Computed values

r²SCAN predicts that tetragonal CrAu3 (space group I4/mmm, tetragonal) has a speed of sound (longitudinal, polycrystalline) of 3.545 km/s, a transverse acoustic velocity v_T in polycrystalline form of 1.633 km/s and a Debye temperature derived from elastic moduli of 213.3 K.

PBEsol+D3(BJ) predicts that stannite-type Cu2HgSnS4 (-2% biaxial strain in the (001) plane) has a computed bandgap of 0.00 eV. In the lab, unstrained Cu2HgSnS4 (I-42m) shows a band gap of 0.9 eV (powder, diffuse reflectance).